Computed values

compound	space group	functional	remark	result	experimental value
tetragonal ordered SnCd0.5Zn0.5O2	#123	SevenNet-0 (machine-learned potential)	-	C44 17.69 GPa	-
Sn3Ge3N8	R-3m	MACE-MPA-0 (machine-learned potential)	-	C44 94.84 GPa; Poisson's ratio (Hill) 0.262; Vickers hardness (empirical model) 15.39 GPa; isotropic aggregate VP 6.778 km/s; speed of sound (shear waves, polycrystal) 3.849 km/s; Debye characteristic temperature from elastic data 559.2 K	-
tetragonal ordered Cd0.5Zn0.5Se	#122	MACE-MPA-0 (machine-learned potential)	-	C44 27.05 GPa; Poisson's ratio (Hill) 0.330; isotropic aggregate VP 3.694 km/s; speed of sound (shear waves, polycrystal) 1.862 km/s; Debye characteristic temperature from elastic data 207.8 K	-
hexagonal InGaGe	#194	PET-OMat-S (machine-learned potential)	doubtful: it relaxed to a cell whose proportions differ from the given one's by over 8%	C44 9.45 GPa; Poisson's ratio (Hill) 0.379; isotropic aggregate VP 2.955 km/s; speed of sound (shear waves, polycrystal) 1.307 km/s; Debye characteristic temperature from elastic data 150.3 K	-
cubic Mg3Ag2S4	#215	GGA-PBEsol	-	C44 18.68 GPa; Poisson's ratio (Hill) 0.367; isotropic aggregate VP 4.787 km/s; speed of sound (shear waves, polycrystal) 2.193 km/s; Debye characteristic temperature from elastic data 263.5 K	-
HfZrAs3Se	P4mm	PET-OMat-S (machine-learned potential)	-	C44 56.31 GPa	-
trigonal Cd6S3SeTe2	#156	PET-OMat-S (machine-learned potential)	-	C44 13.19 GPa	-
MgZn4O5	R3m	rigid-ion Morse (force field)	-	C44 31.44 GPa; Poisson's ratio (Hill) 0.385; isotropic aggregate VP 6.111 km/s; speed of sound (shear waves, polycrystal) 2.646 km/s; Debye characteristic temperature from elastic data 391.6 K	-
trigonal PbCd2SSe2	#164	AM05	-	C44 31.90 GPa; Poisson's ratio (Hill) 0.317; isotropic aggregate VP 3.713 km/s; speed of sound (shear waves, polycrystal) 1.921 km/s; Debye characteristic temperature from elastic data 223.7 K	-
tetragonal AlVTe4	#82	PET-OMat-S (machine-learned potential)	-	C44 9.16 GPa	-
trigonal NiCuAl	#156	EAM (force field)	doubtful: it relaxed to a cell whose proportions differ from the given one's by over 8%	C44 20.80 GPa; Poisson's ratio (Hill) 0.336; isotropic aggregate VP 3.981 km/s; speed of sound (shear waves, polycrystal) 1.978 km/s; Debye characteristic temperature from elastic data 280.3 K	-
Pd	Fm-3m	GGA-PBE	-	C44 73.46 GPa; Poisson's ratio (Hill) 0.366; isotropic aggregate VP 4.505 km/s; speed of sound (shear waves, polycrystal) 2.068 km/s; Debye characteristic temperature from elastic data 278.4 K	C44 = 71.2 GPa (fcc, 0 K), Poisson's ratio = 0.393 (polycrystal, 291 K, pure, cast), longitudinal speed of sound = 4.64 km/s (cubic, 0 K), transverse speed of sound = 1932 m/s (polycrystal, 293 K), Debye temperature = 275 K
rock-salt LuS	#225	GGA-PBE	-	C44 19.64 GPa	-
Ge2SSe	R-3m	GGA-PBE	-	C44 61.94 GPa; Poisson's ratio (Hill) 0.197; isotropic aggregate VP 4.948 km/s; speed of sound (shear waves, polycrystal) 3.039 km/s; Debye characteristic temperature from elastic data 360.0 K	-
tetragonal Fe5Co4Pt2Ni3	#99	SevenNet-l3i5 (machine-learned potential)	doubtful: it relaxed to a cell whose proportions differ from the given one's by over 8%	C44 134.9 GPa	-
rhombohedral CoAgCu2	#166	PET-OMat-S (machine-learned potential)	-	C44 35.75 GPa; Poisson's ratio (Hill) 0.350; isotropic aggregate VP 4.545 km/s; speed of sound (shear waves, polycrystal) 2.185 km/s; Debye characteristic temperature from elastic data 309.2 K	-
tetragonal Li5ZrNAs2	#123	MACE-MPA-0 (machine-learned potential)	-	C44 39.65 GPa; Poisson's ratio (Hill) 0.238; isotropic aggregate VP 5.801 km/s; speed of sound (shear waves, polycrystal) 3.400 km/s; Debye characteristic temperature from elastic data 453.6 K	-
trigonal Al6N5P	#156	PET-MAD-S 1.6 (machine-learned potential)	-	C44 88.77 GPa	-
V2NbC3	P-3m1	MACE-MPA-0 (machine-learned potential)	-	C44 229.2 GPa	-
hexagonal Ti2Fe3Ga	#194	PET-OMat-S (machine-learned potential)	-	C44 42.87 GPa; Poisson's ratio (Hill) 0.313; isotropic aggregate VP 6.022 km/s; speed of sound (shear waves, polycrystal) 3.141 km/s; Debye characteristic temperature from elastic data 442.4 K	-
trigonal Te	P3121	PBE+D4	-	C44 49.11 GPa; Poisson's ratio (Hill) 0.237; isotropic aggregate VP 3.311 km/s; speed of sound (shear waves, polycrystal) 1.944 km/s; Debye characteristic temperature from elastic data 200.8 K	C44 = 31.4 GPa (trigonal, single crystal), Poisson's ratio = 0.33 (hexagonal), longitudinal speed of sound = 2610 m/s (hexagonal, 293 K), transverse speed of sound = 1.41 km/s (polycrystal, 98% dense, ultrasonic pulse-echo), Debye temperature = 152 K (calorimetric, handbook value)
trigonal Se	-	PET-MAD-S 1.6 (machine-learned potential)	-	C44 7.17 GPa; Poisson's ratio (Hill) 0.250	C44 = 14.8 GPa (trigonal, single crystal, 298 K), Poisson's ratio = 0.27
trigonal ordered In0.75Ga0.25As	#156	GGA-PBEsol	-	C44 23.06 GPa; Poisson's ratio (Hill) 0.293; Vickers hardness (empirical model) 4.163 GPa; isotropic aggregate VP 4.132 km/s; speed of sound (shear waves, polycrystal) 2.234 km/s; Debye characteristic temperature from elastic data 248.0 K	-
chalcopyrite CdSnAs2	I-42d	r²SCAN	-	C44 35.06 GPa; Poisson's ratio (Hill) 0.299; isotropic aggregate VP 4.007 km/s; speed of sound (shear waves, polycrystal) 2.147 km/s; Debye characteristic temperature from elastic data 234.2 K	transverse speed of sound = 2.06 km/s, Debye temperature = 234.4 K (T to 0 K)
Sc6TiTe2	P-62m	MACE-MPA-0 (machine-learned potential)	-	C44 41.22 GPa; Poisson's ratio (Hill) 0.302; isotropic aggregate VP 4.356 km/s; speed of sound (shear waves, polycrystal) 2.320 km/s; Debye characteristic temperature from elastic data 270.1 K	-
trigonal Ti2Nb3CrN6	#156	PET-OMat-S (machine-learned potential)	-	C44 153.1 GPa	-
tetragonal Ir2RhAl3	#123	GGA-PBE	-	C44 120.4 GPa; direction-averaged Drude plasma frequency 4.279 eV; Drude ħω_p (ab-plane component) 4.287 eV; unscreened plasma frequency along c 4.264 eV; orientation-averaged ρλ product 21.81 10⁻¹⁶ Ω m²; basal-plane ρλ 20.66 10⁻¹⁶ Ω m²	-
Li2FeP2Te6	P312	PET-OMat-S (machine-learned potential)	-	C44 5.48 GPa; Poisson's ratio (Hill) 0.274; isotropic aggregate VP 2.807 km/s; speed of sound (shear waves, polycrystal) 1.566 km/s; Debye characteristic temperature from elastic data 173.7 K	-
trigonal GaAl2As2Bi	#156	PET-OMAD-S (machine-learned potential)	-	C44 24.61 GPa; Poisson's ratio (Hill) 0.291; isotropic aggregate VP 4.130 km/s; speed of sound (shear waves, polycrystal) 2.241 km/s; Debye characteristic temperature from elastic data 252.6 K	-
hexagonal TaVN2	#174	PET-OMAD-S (machine-learned potential)	-	C44 176.8 GPa	-
ZrSSe	P-3m1	PBE+D3(BJ)	-	C44 13.52 GPa; Poisson's ratio (Hill) 0.251	-
rutile ZnF2	P42/mnm	GGA-PBE	-	C44 32.25 GPa; Poisson's ratio (Hill) 0.344; isotropic aggregate VP 5.550 km/s; speed of sound (shear waves, polycrystal) 2.710 km/s; Debye characteristic temperature from elastic data 393.2 K	C44 = 39.5 GPa, Poisson's ratio = 0.334 (rutile, 296 K, Hill average from single-crystal elastic constants, ultrasonic pulse), longitudinal speed of sound = 5.737 km/s (rutile, 298 K, Hill average of single-crystal constants, ultrasonic pulse), transverse speed of sound = 2.818 km/s (rutile, 298 K, Hill average of single-crystal constants, ultrasonic pulse), Debye temperature = 416.9 K (rutile, 298 K, from elastic constants, Hill average of single-crystal constants)